{"compound": "2H-MoTe2", "space_group": "P63/mmc", "system": "-2% uniaxial strain along [11-20]", "method": "rev-vdW-DF2", "lowest Γ-point phonon frequency excluding acoustic modes (imaginary reported as negative) [1/cm]": 24.12}
{"compound": "Br6 Mo1 V1", "space_group": "P-31m", "method": "RPBE", "net magnetization [Bohr magnetons per atom]": 0.5}
{"compound": "Nb1 Se4 W1", "space_group": "P-6m2", "method": "rev-vdW-DF2", "atomic volume [Å^3/atom]": 21}
{"compound": "HfO2", "space_group": "P42/nmc", "method": "PET-OMat-S (machine-learned potential)", "atomic volume [Å^3/atom]": 11, "measured": "HfO2 (P21/c): volume 11.53 Å³/atom (diffraction)"}
{"compound": "Co1 Ni1 O2", "space_group": "P2/m", "system": "-3% (010) biaxial strain", "method": "DFT (PBE)", "remark": "doubtful: the run may have ended in a false, metastable or unconverged electronic or spin state", "DOS within ~0.4 eV of EF [states/eV per atom]": 0.885, "maximum local spin moment [Bohr magnetons]": 2.403, "E(ε) − E(0) [meV atom⁻¹]": 14.98}
{"compound": "β-silicon nitride", "system": "-1.2% uniaxial deformation along [1-100]", "method": "revTPSS", "calculated lowest direct band-gap energy E_dir [eV]": 4.580, "measured": "unstrained Si3N4 (c (cubic), Fd-3m): band gap 4.8 eV"}
{"compound": "As1 Fe1 Mn2 O7", "space_group": "Cm", "method": "PBE+U", "E_form [eV per atom]": -1.8}
{"compound": "ordered Mg0.4Zn0.6O", "space_group": "I-4m2", "method": "SevenNet-0 (machine-learned potential)", "atomic volume [Å^3/atom]": 12}
{"compound": "Al2 Hf1 O6 Sr1", "space_group": "R32", "method": "DFT (PBE)", "unit-cell parameter a [Å]": 5.302, "unit-cell edge length c [Å]": 12.91, "mass density [g/cm^3]": 6.595, "average nearest-neighbour interatomic distance [Å]": 1.972}
{"compound": "N2 Sc1 Y1", "space_group": "C2/m", "method": "DFT-LDA", "avg. NN distance at the Y site (6 neighbors) [Å]": 2.354}
{"compound": "Ag3 Pd3 Sn2", "space_group": "Pm", "method": "PET-OMat-S (machine-learned potential)", "atomic volume [Å^3/atom]": 19}
{"compound": "paraelectric antimony sulfide iodide", "system": "-1.2% uniaxial deformation along [010]", "method": "r²SCAN+rVV10", "CBM effective mass [mₑ]": 0.36}
{"compound": "Ca1 O4 Sn2 Zn1", "space_group": "P4mm", "system": "under an applied pressure of 2 GPa", "method": "rVV10", "atomic volume [Å^3/atom]": 15}
{"compound": "Ag3 Bi2 K3", "space_group": "P-6m2", "method": "MACE-MPA-0 (machine-learned potential)", "E_form [eV per atom]": 0.0}
{"compound": "rutile TiO2", "space_group": "P42/mnm", "system": "+3.6% biaxial strain in the (001) plane", "method": "DFT (PBEsol)", "unit-cell parameter a [Å]": 4.760, "unit-cell edge length c [Å]": 2.885, "mass density [g/cm^3]": 4.058, "average nearest-neighbour interatomic distance [Å]": 1.942, "d_min(Ti–first shell) [Å]": 1.942, "longest Ti bond length in the first coordination shell [Å]": 2.066, "measured": "unstrained TiO2 (rutile, P42/mnm): a = 4.587, c = 2.954 Å (low temperature), density 4.17 g/cm³"}
{"compound": "B2 Co1 Pt1", "space_group": "I-4m2", "system": "+1.5% (001) biaxial strain", "method": "CHGNet 0.3.0 (machine-learned potential)", "atomic volume [Å^3/atom]": 10}
{"compound": "ordered In0.5Ga0.5N", "space_group": "P3m1", "system": "-1% uniaxial deformation along [0001]", "method": "DFT (PBEsol)", "calculated band gap Eg [eV]": 0.3, "measured": "In0.5Ga0.5N (alloy, wurtzite, P63mc): band gap 1.75 eV (film, 295 K, optical absorption)"}
{"compound": "cubic SrTiO3", "space_group": "Pm-3m", "system": "+1.5% uniaxial strain along [001]", "method": "GW (G0W0@PBE)", "calculated lowest direct band-gap energy E_dir [eV]": 3.510, "measured": "unstrained SrTiO3 (cubic perovskite, Pm-3m): smallest direct gap 3.75 eV"}
{"compound": "hexagonal boron nitride", "system": "+1.6% uniaxial deformation along [1-100]", "method": "non-SCC DFTB+LJ (tight binding)", "calculated lowest direct band-gap energy E_dir [eV]": 3.386, "measured": "BN (hexagonal layered, P63/mmc): smallest direct gap 6.36 eV (film, 300 K, photocurrent excitation spectroscopy)"}
{"compound": "C1 Ge1 Si1 Sn1", "space_group": "Cm", "system": "+0.75% (001) biaxial strain", "method": "PET-MAD-S 1.6 (machine-learned potential)", "atomic volume [Å^3/atom]": 18}
{"compound": "GeSi5N8", "space_group": "Pm", "method": "PET-MAD-S 1.6 (machine-learned potential)", "E_form [eV per atom]": -1.1}
{"compound": "SnGeSe2", "space_group": "Pmn21", "system": "+0.8% biaxial strain in the (010) plane", "method": "rev-vdW-DF2", "calculated lowest direct band-gap energy E_dir [eV]": 0.833}
{"compound": "PtAl2 (platinum dialuminide)", "space_group": "Fm-3m", "system": "in the unit cell of PtIn2", "method": "PET-MAD-S 1.6 (machine-learned potential)", "remark": "without LO-TO splitting", "highest-frequency Γ mode without LO–TO splitting [1/cm]": 169}
{"compound": "Cr3 O8 Y1 Zn1", "space_group": "P3m1", "method": "PBE+U", "maximum local spin moment [Bohr magnetons]": 2.650}